{"compound": "CuC2N2S2", "space_group": "P-1", "method": "r²SCAN+D3(BJ)", "remark": "not the ground state", "calculated bandgap [eV]": 0.52, "experimental value": "band gap = 1.3 eV (triclinic chain structure, powder, diffuse reflectance)"}
{"compound": "tetragonal ordered Mg0.5Zn0.5O", "space_group": "P4/mmm", "method": "DD-r²SCANH", "calculated bandgap [eV]": 4.52, "experimental value": "Mg0.5Zn0.5O (alloy): band gap = 4.5 eV (film)"}
{"compound": "rhombohedral Ga3PO7", "space_group": "R3m", "method": "AM05", "calculated bandgap [eV]": 3.45}
{"compound": "10H-SiC", "space_group": "P3m1", "method": "HSE06", "calculated bandgap [eV]": 2.90, "experimental value": "SiC (2H, P63mc): band gap = 3.3 eV (298 K, indirect, approximate)"}
{"compound": "monoclinic Zn2CdSTeSe", "space_group": "C2", "method": "HSE06", "calculated bandgap [eV]": 1.84}
{"compound": "Rb2Na2HfTe4", "space_group": "C222", "system": "on the lattice of Cs2Na2HfTe4", "method": "HISS", "calculated bandgap [eV]": 3.08}
{"compound": "cubic NbO", "space_group": "Pm-3m", "system": "biaxially strained by +2% in the (110) plane", "method": "PBEsol", "calculated bandgap [eV]": 0.00, "experimental value": "unstrained NbO (NaCl type, Pm-3m): band gap = 0 eV (a metal, no gap)"}
{"compound": "orthorhombic Sc3SeS2", "space_group": "Immm", "method": "HISS+SOC", "calculated bandgap [eV]": 0.00}
{"compound": "rhombohedral Ga5B3Sb8", "space_group": "R3m", "method": "r2SCAN", "calculated bandgap [eV]": 0.00}
{"compound": "V6WO12", "space_group": "R-3", "system": "on the lattice of In6WO12", "method": "HSE06", "calculated bandgap [eV]": 2.49}
{"compound": "Ba2ZnO3", "space_group": "Immm", "method": "DSH", "calculated bandgap [eV]": 4.44}
{"compound": "cubic AlLiK2H6", "system": "biaxially strained by +1.6% in the (001) plane", "method": "HSEsol", "calculated bandgap [eV]": 3.27}
{"compound": "trigonal Hg3Pb3S4Se2", "space_group": "P3m1", "method": "HSE06", "calculated bandgap [eV]": 0.82}
{"compound": "rhombohedral Ge", "space_group": "R-3m", "method": "r2SCAN", "calculated bandgap [eV]": 0.00}
{"compound": "trigonal Al2ScSi2", "space_group": "P-3m1", "method": "sX-LDA", "calculated bandgap [eV]": 0.00}
{"compound": "hexagonal CuIn", "space_group": "P63/mmc", "system": "at 20 gigapascals", "method": "r²SCAN+SOC", "calculated bandgap [eV]": 0.00}
{"compound": "monoclinic ScPS2", "space_group": "C2/c", "method": "HSE06", "calculated bandgap [eV]": 0.00}
{"compound": "hexagonal InTi2C", "space_group": "P63/mmc", "system": "biaxially strained by +3.6% in the (10-10) plane", "method": "LDA", "calculated bandgap [eV]": 0.00, "experimental value": "unstrained InTi2C (P63/mmc): band gap = 0 eV (a metal, no gap)"}
{"compound": "trigonal MgSe", "space_group": "P3m1", "method": "PBEsol", "calculated bandgap [eV]": 2.52, "experimental value": "MgSe (zincblende, F-43m): band gap = 4.0 eV"}
{"compound": "orthorhombic RuB2", "space_group": "Pmmn", "system": "shear strain of +0.75% between the [001] and [100] directions", "method": "HSE06", "calculated bandgap [eV]": 0.00, "experimental value": "unstrained RuB2 (orthorhombic layered, puckered boron honeycomb, Pmmn): band gap = 0 eV (metallic, no gap)"}
{"compound": "rhombohedral SnLa2SrO6", "space_group": "R3", "method": "DD-r²SCANH", "calculated bandgap [eV]": 6.21}
{"compound": "rhombohedral Ga2O3", "space_group": "R-3", "method": "rMS-RPBEl", "remark": "doubtful: the cell isn't fully relaxed", "calculated bandgap [eV]": 2.76, "experimental value": "Ga2O3 (C2/m): band gap = 4.8 eV (approximate)"}
{"compound": "rocksalt TiC", "method": "HSE03", "calculated bandgap [eV]": 0.00}
{"compound": "V3Cr2W7", "space_group": "Immm", "system": "+1.2% biaxial strain in the (100) plane", "method": "HSE12s", "calculated bandgap [eV]": 0.00}
{"compound": "tetragonal Ge5C3", "space_group": "I-42m", "method": "r2SCAN", "calculated bandgap [eV]": 0.47}
{"compound": "tetragonal ordered Mg0.5Cd0.5Se", "space_group": "I-42d", "method": "LDA", "calculated bandgap [eV]": 1.46}
{"compound": "CuPN2", "space_group": "I-42d", "method": "GLLB-SC", "calculated bandgap [eV]": 3.87}
{"compound": "TaV2C3", "space_group": "P4/nmm", "system": "on the lattice of TaNb2C3", "method": "HSE06", "calculated bandgap [eV]": 0.00}
{"compound": "orthorhombic AtBr3", "space_group": "Cmc21", "system": "in the AtCl3 lattice", "method": "rVV10", "calculated bandgap [eV]": 0.56}
{"compound": "B4N2AsP", "space_group": "Pm", "system": "at 3 GPa", "method": "GFN1-xTB (tight binding)", "calculated bandgap [eV]": 1.59}
{"compound": "trigonal GaZnCsF6", "space_group": "P312", "system": "in the CsZnAlF6 lattice", "method": "HSE06", "calculated bandgap [eV]": 7.47}
{"compound": "monoclinic NaHS", "space_group": "C2", "method": "r2SCAN", "remark": "doubtful", "calculated bandgap [eV]": 3.71}